First-principles data

[hybrid DFT (HSE06)] orthorhombic Ba2 Hf2 O9 Rb1 Ta1 (#63): calculated band gap = 3.35 eV
[hybrid DFT (HSE06)] tetragonal Al5 As12 Ga4 In3 (#82): calculated band gap = 1.65 eV
[hybrid DFT (HSE06)] trigonal B38 N37 Si1 (#143): calculated band gap = 1.99 eV
[hybrid DFT (HSE06)] orthorhombic B5 C2 N5 (#51): calculated band gap = 1.87 eV
[hybrid DFT (HSE06)] tetragonal Ba1 Cu2 Se2 (#139): calculated band gap = 1.22 eV; vs lab value: Ba1 Cu2 Se2 (Pnma): band gap = 1.8 eV (powder, 295 K, diffuse reflectance)
[GW (G0W0@r2SCAN)] ZnAl2TiN4 (Pc), start: r²SCAN: calculated band gap = 4.70 eV
[DFT (r2SCAN)] tetragonal Hf2 O8 Pb1 Si1 (#121): calculated band gap = 1.74 eV
[r2SCANh] monoclinic As4 Cd1 Mg1 Si2 (#7): calculated band gap = 2.00 eV
[DFT (r2SCAN)] tetragonal H1 Na2 Nd1 O4 Si1 (#140) (remark: 4f levels left out): calculated band gap = 4.09 eV
[evGW0] monoclinic B2 O3 (#15): calculated band gap = 9.71 eV; vs lab value: B2 O3 (phase not stated): band gap = 9.0 eV
[r2SCAN+rVV10] RbNa2Y3Hg6 (P4/nmm): calculated band gap = 0.00 eV
[r2SCAN+rVV10] tetragonal Al1 K1 S6 Si2 (#140): calculated band gap = 3.66 eV